Task: estimate the r²SCAN result for Pd5CuIn4 (P4/mmm).
Answer: lattice constant a 3.226 Å, lattice constant c 15.98 Å, density 10.53 g/cm³ and mean distance to the nearest neighbour 2.770 Å

Task: estimate the r²SCAN result for P₂Pd₈Sb (#12).
Answer: lattice constant a 7.371 Å, lattice constant b 10.82 Å, lattice constant c 4.388 Å, density 10.16 g/cm³, mean distance to the nearest neighbour 2.410 Å and β of the conventional cell 104.8 °

Q: What does r²SCAN+D3(BJ) give for C₁₄H₁₆N₂O₆ (#2) (at 8 GPa)?
A: The lattice constant a is 3.672 Å, the lattice constant b is 8.130 Å, the lattice constant c is 8.728 Å, the density is 1.997 g/cm³, the mean distance to the nearest neighbour is 1.166 Å and the shortest distance from H to its first shell of neighbours is 1.003 Å.

Task: estimate the GGA-PBEsol result for AlN₄ScY₂ (#12) (ε_[010] = +2%, uniaxial).
Answer: lattice constant a 10.66 Å, lattice constant b 3.301 Å, lattice constant c 5.617 Å, density 5.215 g/cm³, mean distance to the nearest neighbour 2.249 Å and shortest distance from Y to its first shell of neighbours 2.343 Å

Task: estimate the r²SCAN result for Li₆UO₆ (hexalithium uranate) (#166) ((0001) in-plane biaxial strain of +1%).
Answer: lattice constant a 8.451 Å, lattice constant c 7.315 Å, density 4.136 g/cm³, mean distance to the nearest neighbour 1.960 Å, shortest distance from O to its first shell of neighbours 1.948 Å and longest distance from O to its first shell of neighbours 2.097 Å
In experiments on unstrained Li6UO6 (R-3m), a = 8.338, c = 7.352 Å (diffraction).

Task: estimate the r²SCAN result for SrPdCu4 (P-6m2) (-1.5% biaxial strain in the (0001) plane).
Answer: lattice constant a 5.156 Å, lattice constant c 4.161 Å, density 7.770 g/cm³, mean distance to the nearest neighbour 2.606 Å, shortest distance from Pd to its first shell of neighbours 2.579 Å and longest distance from Pd to its first shell of neighbours 2.579 Å

Task: estimate the r²SCAN result for CrLi₂NaO₄ (#121) (at 10 GPa).
Answer: lattice constant a 4.971 Å, lattice constant c 6.236 Å, density 3.295 g/cm³, mean distance to the nearest neighbour 1.826 Å, shortest distance from Li to its first shell of neighbours 1.890 Å and longest distance from Li to its first shell of neighbours 1.890 Å

Task: estimate the HSE result for Ba₂O₅Sc₂ (#123) (at 9 GPa).
Answer: lattice constant a 4.069 Å, lattice constant c 7.954 Å, density 5.607 g/cm³, mean distance to the nearest neighbour 2.176 Å, shortest distance from O to its first shell of neighbours 1.934 Å and longest distance from O to its first shell of neighbours 2.057 Å

Task: estimate the r²SCAN result for Mn2Co3Ge (P-3m1) (at 6 GPa).
Answer: lattice constant a 3.979 Å, lattice constant c 4.892 Å, density 8.896 g/cm³, mean distance to the nearest neighbour 2.434 Å and mean distance from the Co site to its 8 nearest neighbours 2.440 Å

Task: estimate the r²SCAN result for AgNi2VS4 (P-42m).
Answer: lattice constant a 5.333 Å, lattice constant c 5.802 Å, density 4.070 g/cm³ and mean distance to the nearest neighbour 2.253 Å

Task: estimate the r²SCAN result for AsHfPd (#189).
Answer: lattice constant a 6.694 Å, lattice constant c 3.928 Å, density 11.76 g/cm³ and mean distance to the nearest neighbour 2.574 Å

Task: estimate the HSE result for ZnGa2S2TeSe (P1).
Answer: lattice constant a 5.578 Å, lattice constant b 5.601 Å, lattice constant c 6.591 Å, density 4.620 g/cm³, mean distance to the nearest neighbour 2.370 Å and longest distance from Ga to its first shell of neighbours 2.602 Å